DFT results

orthorhombic Na₂SiP₂ (space group Ibam) by HSE06 → calculated energy gap 1.57 eV
orthorhombic cesium hypophosphite (CsH₂PO₂) (space group Pnma) by diffusion Monte Carlo on cohesion (with LDA's fixed nodes, against r²SCAN) → ΔE_coh (DMC − DFT) -0.02 eV per atom
tetragonal Li₄TiS₄ (space group I-42m), (0 0 1) surface plane by r2SCAN → IP 7.07 eV
Rb3Te2S (space group P-62m) by r²SCAN+rVV10 → K_0 16 GPa
spinel ZnFe2O4 (space group Fd-3m) by r²SCAN+U → formation energy -1.71 eV per atom; vs expt.: formation enthalpy = -1188 kJ/mol (298.15 K, assessed experimental thermochemistry)
monoclinic C₆ON₄ (space group P2₁/c) by r²SCAN+D4 → K_0 6 GPa
monoclinic RbCu₂S₃ (space group C2/m), (1 1 0) surface plane by r2SCAN → surface energy σ 0.05 J/m2
orthorhombic Zn₃WN₄ (space group Pmn2₁) by r2SCAN → theoretical density 7.41 g/cc, E_hull (compound itself excluded from the hull) -187 meV atom⁻¹, cohesive energy 4.35 eV per atom
tetragonal Pt₈In (space group I4/mmm), (4 1 1) surface plane by r2SCAN → surface energy σ 1.71 J/m2
tetragonal Sr₂NbO₄ (space group I4/mmm) by r2SCAN → volume per atom 14.6 Å³ per atom
orthorhombic CaHfO3 (space group Pnma) by G0W0@r²SCAN, before the exciton → calculated fundamental gap from G0W0 without electron–hole interaction 6.89 eV
orthorhombic Cs₂AgNbS₄ (space group Fddd), (0 1 3) surface plane by r²SCAN+rVV10 → surface energy σ 0.27 J/m2
orthorhombic hydrogen sulfide (H₂S) (space group Pbcm) by r²SCAN+D4 → theoretical density 1.31 g/cc, E_hull (compound itself excluded from the hull) -67 meV atom⁻¹; vs expt.: H2S (phase not stated): density = 1.217 g/cm³ (78 K)
B2 TiZn (space group Pm-3m), (1 1 1) surface plane by r2SCAN → surface energy σ 2.33 J/m2
rhombohedral Ti₃Ir₃Al₂ (space group R3m) by r2SCAN → K_0 208 GPa
rhombohedral Sc₂GeS (space group R-3m) by the RPA on formation and cohesion (on r²SCAN's orbitals) → RPA cohesive energy 5.06 eV per atom, random-phase-approximation (RPA) formation energy -1.44 eV per atom
monoclinic Zr₂V₂C₃ (space group C2/m) by r2SCAN → volume per atom 12.4 Å³ per atom
cubic magnesium germanide by HSE06 → calculated energy gap 0.52 eV; vs expt.: band gap = 0.54 eV (antifluorite, 298 K)
Na2Ca(SO4)2 (space group C2/c) by r2SCAN → magnetic moment 0.00 μ_B/atom
Heusler MgNi2In (space group Fm-3m), (110) surface, no spin by PBEsol → surface energy σ 1.30 J/m2
orthorhombic potassium tetrathiomolybdate (K₂MoS₄) (space group Pnma) by r²SCAN+rVV10 → theoretical density 2.63 g/cc, E_hull (compound itself excluded from the hull) -34 meV atom⁻¹, cohesive energy 3.99 eV per atom
tetragonal Mn₁₃Si₃ (space group P4mm) by r2SCAN (remark: the magnetic order is undecided) → max. atomic moment 3.63 Bohr magnetons, saturation magnetic polarisation J_s 0.00 T, magnitude of the spin polarisation P at the Fermi energy 0.00 %
chalcopyrite BeGeAs₂ by r2SCAN → calculated energy gap 0.92 eV
rutile tin dioxide by the RPA on formation and cohesion (on r²SCAN's orbitals) → RPA cohesive energy 4.68 eV per atom; vs expt.: cohesive energy = 4.7372 eV per atom (tetragonal, 0 K)
cubic sodium hydride (NaH) (space group Fm-3m) by r2SCAN → K_0 24 GPa; vs expt.: bulk modulus = 19.4 GPa (powder, high-pressure X-ray diffraction)
orthorhombic NbNiAs (space group Pnma), double counting: fixed, bands: pbesol, kelvin: 600 by PBEsol+DMFT at 600 K with a fixed double counting, paramagnetic → calculated paramagnetic-phase band gap from dynamical mean-field theory 0.0 eV, DMFT mass enhancement 1.18, electronic specific heat coefficient γ per formula unit from dynamical mean-field theory 1.0 mJ/(mol K²), maximum persistent local magnetic moment along one axis in the paramagnetic state (DMFT) 0.02 Bohr magnetons, maximum instantaneous local moment along a single axis (DMFT) 1.72 Bohr magnetons
monoclinic SrMg₂Ga₂N₄ (space group C2/m), (1 0 -2) surface plane by r2SCAN → surface energy σ 1.15 J/m2
tetragonal CaCdTe₂ (space group I-42d) by r²SCAN+rVV10 → calculated energy gap 2.40 eV
orthorhombic Eu₂Ni₂Ir (space group Immm) by r2SCAN → magnetic moment 2.70 μ_B/atom
orthorhombic Ca₂Cd₃Sn₆ (space group Cmcm) by r2SCAN → theoretical density 6.24 g/cc, E_hull (compound itself excluded from the hull) 47 meV atom⁻¹, cohesive energy 2.71 eV per atom, electronic density of states at the Fermi level N(E_F) 0.22 per eV per atom
cubic Ca₆NbO₈ (space group Fm-3m) by r2SCAN → calculated smallest direct band-gap energy E_g,dir 0.49 eV, calculated SOC-corrected band gap 0.10 eV
hexagonal Ti₅GaSb₃ (space group P6₃/mcm), temperature: 300 by r2SCAN → four-phonon (4ph) share of scattering among the phonons responsible for heat transport at 300 K from the Peierls–Boltzmann equation in r2SCAN 3.9 %, phonon mean free path at 50% cumulative lattice thermal conductivity at 300 K (BTE, r2SCAN) 26.0 nm